As measured, BeSe (F-43m) has a highest zone-centre phonon of 501 cm⁻¹ (film, Raman scattering). Within r²SCAN+rVV10, zinc-blende BeSe [F-43m, no. 216] is found to have a Raman shift of the strongest line above 50 cm⁻¹ of 498 cm^-1, a differential Raman cross-section per unit volume of the most intense peak above 50 cm⁻¹ of 237.1 10⁻⁹ per cm and steradian, a Raman efficiency summed over all non-longitudinal modes above 50 cm⁻¹ of 237.1 10⁻⁹ per cm and steradian, an area of the strongest Raman peak normalized to the total area above 50 cm⁻¹ (LO phonons omitted) of 100 % and an ω_max(Γ) without LO-TO splitting of 498 cm^-1.

Experimentally, PbZrO3 (Pbam) has an electronic permittivity of 4.8. rhombohedral PbZrO3 [R3c, no. 161] was studied in r2SCAN, where its electronic contribution to the dielectric constant equals 5.50, its frequency of the softest optical mode at the Brillouin-zone center equals 52 cm^-1, its ω_max(Γ) with LO–TO splitting equals 786 cm^-1 and its mean wavenumber of the polar vibrational modes equals 96 cm^-1.

Within PBEsol, CaCuZn [Pnma] is found to have a ΔE_f of -0.20 eV/atom.

KB2F7 [Pc, no. 7] was studied in r²SCAN+rVV10, where its total magnetic moment per atom equals 0.00 μB/atom.

Cs2Au2TeS [Pmm2, no. 25] was studied in r2SCAN, where its theoretical direct gap E_g^dir equals 1.66 eV and its theoretical SOC-corrected band gap equals 1.56 eV.

Within r2SCAN, TiNF [Pmmn, no. 59] is found to have an electronic contribution to the dielectric constant of 7.73.

Within r²SCAN+rVV10 with independent particles and HSE06's gap, at long wavelengths, K2CuGaP2 [Pnma, no. 62] is found to have an independent-particle birefringence Δn in the long-wavelength limit of 1.039 and a long-wavelength refractive index (IPA) of 2.90.

Na2PdCl6 [P-31m, no. 162] was studied in r²SCAN+rVV10, where its atomic volume equals 23.0 A^3/atom.